Calculated properties

[r²SCANh] RhNbO4 (Pbcn): calculated minimum direct energy gap = 1.90 eV, crystallographic density Dx = 6.64 g cm⁻³, ΔE vs. competing phases = 37 meV/atom
[HSE06] Li₃BiO₄ (P4₂/mnm): calculated minimum direct energy gap = 3.02 eV
[HSE06] Pa₃BrO₈ (C2/m): calculated minimum direct energy gap = 2.11 eV
[HSE06] Ho₂MgZrO₆ (P2₁/c) (remark: 4f levels left out): calculated minimum direct energy gap = 6.51 eV
[HSE06] ThHf₂O₆ (P2₁/c): calculated minimum direct energy gap = 5.82 eV
[HSE06] MgAl2Se4 (R-3m): calculated minimum direct energy gap = 2.09 eV, calculated Eg (with SOC) = 1.94 eV
[HSE06] Cs2RbAl2AsSe3 (P212121): calculated minimum direct energy gap = 2.48 eV, calculated Eg (with SOC) = 2.48 eV
[HSE06+D3] CuHgSeBr (Pmma): calculated minimum direct energy gap = 2.00 eV, calculated Eg (with SOC) = 2.00 eV, crystallographic density Dx = 7.04 g cm⁻³, ΔE vs. competing phases = 12 meV/atom [lab value: CuHgSeBr (orthorhombic): density 6.9 g/cm³ (X-ray density from lattice parameters, X-ray diffraction)]
[PBEsol] Bi₂Ti₂O₇ (I-42d): calculated minimum direct energy gap = 2.58 eV [lab value: Bi2Ti2O7 (Fd-3m): band gap 3.0 eV]
[r²SCAN+U] LiFeTiO₄ (Pnma): calculated minimum direct energy gap = 2.79 eV
[HSE06] TlIn₃P₄ (P-43m): calculated minimum direct energy gap = 0.91 eV
[HSE06] Cu₈SnS₆ (Pmn2₁): calculated minimum direct energy gap = 1.23 eV
[HSE06] Hf₂N₂Te (C2/c): calculated minimum direct energy gap = 2.18 eV, calculated Eg (with SOC) = 1.98 eV, crystallographic density Dx = 9.10 g cm⁻³, ΔE vs. competing phases = -43 meV/atom
[HSE06] Cd₂SiS₄ (Fd-3m): calculated minimum direct energy gap = 1.45 eV
[HSE06] Li₃Ga₅N₆ (R3m): calculated minimum direct energy gap = 2.97 eV, calculated Eg (with SOC) = 2.97 eV, crystallographic density Dx = 5.14 g cm⁻³, ΔE vs. competing phases = 72 meV/atom
[r²SCAN+rVV10] Ba₂NbAs₃ (Pnma), treated as non-magnetic: calculated minimum direct energy gap = 1.06 eV
[HSE06] NaBC (P-6m2): calculated minimum direct energy gap = 1.06 eV
[HSE06] Ca5Cu2Ga2As4S2 (R3m): calculated minimum direct energy gap = 0.44 eV
[r²SCAN+U+rVV10] Cs2Y2Ti3O10 (P21/c): calculated minimum direct energy gap = 2.70 eV
[HSE06] LaAgO₃ (Pbcm): calculated minimum direct energy gap = 2.74 eV
[HSE06] MnGaO3 (P-1): calculated minimum direct energy gap = 3.60 eV
[HSE06] Ac₂O₃ (P2₁/m): calculated minimum direct energy gap = 4.11 eV
[HSE06] KYTiSnO₆ (P2₁/c): calculated minimum direct energy gap = 4.08 eV
[HSE06] CdB₂O₄ (P6₃): calculated minimum direct energy gap = 5.41 eV
[HSE06] Sr₃BeO₄ (R-3c): calculated minimum direct energy gap = 4.88 eV
[HSE06] PtIn₂Te₂Se₂ (P-3m1): calculated minimum direct energy gap = 0.83 eV, calculated Eg (with SOC) = 0.63 eV
[HSE06] Sc2W3O12 (Ia-3d): calculated minimum direct energy gap = 5.79 eV
[HSE06] CuAl3TeS4 (C2): calculated minimum direct energy gap = 2.58 eV, calculated Eg (with SOC) = 2.47 eV
[r²SCAN+U+rVV10] MoSiO₅ (P4/n): calculated minimum direct energy gap = 2.67 eV
[HSE06] Tm₃CuGeS₇ (P6₃) (remark: 4f levels left out): calculated minimum direct energy gap = 2.70 eV, calculated Eg (with SOC) = 2.69 eV
[HSE06] K2ZnSe2 (Ibam): calculated minimum direct energy gap = 3.21 eV [lab value: band gap 3.4 eV (powder, diffuse reflectance)]
[HSE06+D3] Li₂HfBr₆ (P-31m): calculated minimum direct energy gap = 4.14 eV, calculated Eg (with SOC) = 3.72 eV, crystallographic density Dx = 5.03 g cm⁻³, ΔE vs. competing phases = 54 meV/atom